Computed values

Crystal; Space group; System; expt.; Functional; Remark; Result
Pb5SSe2Te2; Imm2; -; -; GGA-PBEsol; -; volume 29.9 Å³/atom
triclinic LaMnCrIr2As12; P-1; -; -; GGA-PBE; doubtful: the average over energy may be far from the value at the Fermi level itself, and can even change the other way; spin polarisation in the vicinity of the Fermi level -61.76 %
Mn5Si3; P63/mcm; +2% uniaxial strain along [11-20]; unstrained Mn5Si3 (P63/mcm): volume 12.44 Å³/atom (diffraction); DFT-LDA; -; volume 10.6 Å³/atom
AlPS4; I-4; -; -; r²SCAN; -; "density ρ 2.272 g/cm^3; avg. NN distance rNN 2.085 Å; lattice parameter a 5.590 Å; c 8.709 Å; mean distance d_avg of the 4 nearest atoms from the Al site 2.270 Å"
η-AuSn4; Ccce; -; AuSn4 (phase not stated): formation enthalpy -9.25 kcal/mol, or -0.0802 eV/atom (298.15 K); SevenNet-0 (machine-learned potential); -; ΔHf -0.10 eV atom⁻¹
ScAuGa; P63mc; +0.8% biaxial strain in the (0001) plane; -; LAK; -; density of states within about 0.2 eV of the Fermi energy 0.580 states/eV per atom
orthorhombic La3NbO7; Cmcm; +2.4% [100] uniaxial strain; -; DFT-LDA; -; "hole effective mass mh* harmonically averaged over directions 1.926 m_0; energy difference ΔE with respect to the unstrained lattice 4.450 meV/atom; tension-positive uniaxial stress 4.389 GPa"
cubic ordered EuHg0.5Cd0.5; Fm-3m; constrained to the Eu2HgIn lattice; -; GGA-PBEsol; -; theoretical energy band gap 0.00 eV
CdHgSe2; P3m1; -; -; SevenNet-l3i5+D3(BJ) (machine-learned potential); -; volume 29.2 Å³/atom
tetragonal ordered ZnS0.5Se0.5; P-4m2; -; -; PBE+D3(BJ); -; volume 21.1 Å³/atom
orthorhombic CrNbS4; Cmmm; magnetic moments reversed on every other (010) plane; -; r²SCAN; -; magnetization M 0.00 Bohr magnetons per atom
trigonal PdAgCuSb; P3m1; -; -; GGA-PBEsol; -; "density ρ 9.658 g/cm^3; avg. NN distance rNN 2.670 Å; lattice parameter a 3.125 Å; c 8.122 Å; mean distance d_avg of the 12 nearest atoms from the Sb site 2.923 Å"